Calculated properties

According to MACE-MPA-0 (machine-learned potential), LaCu7O12 in Im-3, No. 204 (remark: without LO-TO splitting) has a maximum zone-center phonon frequency (no LO-TO splitting) of 503 cm-1. At the SevenNet-0 (machine-learned potential) level, Pb3ZnSe2Te2 in R-3m, No. 166 (remark: without LO-TO splitting) shows a maximum zone-center phonon frequency (no LO-TO splitting) of 146 cm-1. According to PET-OMAD-S (machine-learned potential), CoPO in P213 (remark: without LO-TO splitting) has a maximum zone-center phonon frequency (no LO-TO splitting) of 672 cm-1. At the GGA-PBEsol level, NbRh2Zn in I4/mmm (remark: without LO-TO splitting) shows a maximum zone-center phonon frequency (no LO-TO splitting) of 218 cm-1. At the PET-OMAD-S (machine-learned potential) level, Mg4CuGa in I422, No. 97 (remark: without LO-TO splitting) shows a maximum zone-center phonon frequency (no LO-TO splitting) of 257 cm-1. At the r2SCAN+D3(BJ) level, C2N2S3 in Pnma (on the lattice of C2N2Se3) (remark: without LO-TO splitting) shows a maximum zone-center phonon frequency (no LO-TO splitting) of 2199 cm-1. According to SevenNet-l3i5 (machine-learned potential), Rh3Ni2 in R-3m, No. 166 (remark: without LO-TO splitting) has a maximum zone-center phonon frequency (no LO-TO splitting) of 309 cm-1. At the GGA-PBEsol level, SrCa3Co2Ag2N2 in Fmmm, No. 69 (remark: without LO-TO splitting) shows a maximum zone-center phonon frequency (no LO-TO splitting) of 847 cm-1. At the PET-MAD-S 1.6 (machine-learned potential) level, K5AgO2Te in P4/mmm, No. 123 (remark: without LO-TO splitting) shows a maximum zone-center phonon frequency (no LO-TO splitting) of 546 cm-1. According to PET-OMAD-S (machine-learned potential), GaAlBP3 in Cm, No. 8 (remark: without LO-TO splitting) has a maximum zone-center phonon frequency (no LO-TO splitting) of 682 cm-1. At the MACE-MPA-0 (machine-learned potential) level, Sn5C4O in R-3m, No. 166 (remark: without LO-TO splitting) shows a maximum zone-center phonon frequency (no LO-TO splitting) of 388 cm-1. At the DFT-LDA level, Ba2CuO2Cl2 in I4/mmm, No. 139 (remark: without LO-TO splitting) shows a maximum zone-center phonon frequency (no LO-TO splitting) of 413 cm-1. At the MACE-MPA-0 (machine-learned potential) level, Lu2GeO2 in I4/mmm (remark: without LO-TO splitting) shows a maximum zone-center phonon frequency (no LO-TO splitting) of 552 cm-1. At the r²SCAN level, TlTe in I4/mcm, No. 140 (remark: without LO-TO splitting) shows a maximum zone-center phonon frequency (no LO-TO splitting) of 149 cm-1. At the PET-OMAD-S (machine-learned potential) level, Hg7Se5Te2 in R3m, No. 160 (remark: without LO-TO splitting) shows a maximum zone-center phonon frequency (no LO-TO splitting) of 172 cm-1. According to GGA-PBEsol, Rh2Sn3Pb in Fmm2, No. 42 (remark: without LO-TO splitting) has a maximum zone-center phonon frequency (no LO-TO splitting) of 220 cm-1. At the MACE-MPA-0 (machine-learned potential) level, SrCaLa2Ag2S6 in Pm (remark: without LO-TO splitting) shows a maximum zone-center phonon frequency (no LO-TO splitting) of 271 cm-1. At the PET-OMat-S (machine-learned potential) level, MgIn2S3 in P-3m1 (remark: without LO-TO splitting) shows a maximum zone-center phonon frequency (no LO-TO splitting) of 247 cm-1. At the r²SCAN level, Sc2O3 in Pbca, No. 61 (remark: without LO-TO splitting) shows a maximum zone-center phonon frequency (no LO-TO splitting) of 699 cm-1. When Sc2O3 (Ia-3) is measured, the highest zone-centre phonon is 669 cm⁻¹ (powder, Raman). At the EAM (force field) level, TaAu2 in Immm, No. 71 (remark: doubtful: it relaxed to a cell whose proportions differ from the given one's by over 8%; without LO-TO splitting) shows a maximum zone-center phonon frequency (no LO-TO splitting) of 101 cm-1. At the PET-OMat-S (machine-learned potential) level, Fe5GaSi2 in I4/mmm, No. 139 (remark: without LO-TO splitting) shows a maximum zone-center phonon frequency (no LO-TO splitting) of 358 cm-1. According to HSE, alpha-NbO2 in I41/a, No. 88 (strained +2.4% in shear between [001] and [110]) (remark: without LO-TO splitting) has a maximum zone-center phonon frequency (no LO-TO splitting) of 835 cm-1. According to GGA-PBEsol, Cs2PbCl2At2 in I4/mmm (remark: without LO-TO splitting) has a maximum zone-center phonon frequency (no LO-TO splitting) of 138 cm-1. According to GGA-PBEsol, antifluorite Mg2Ge (remark: without LO-TO splitting) has a maximum zone-center phonon frequency (no LO-TO splitting) of 254 cm-1.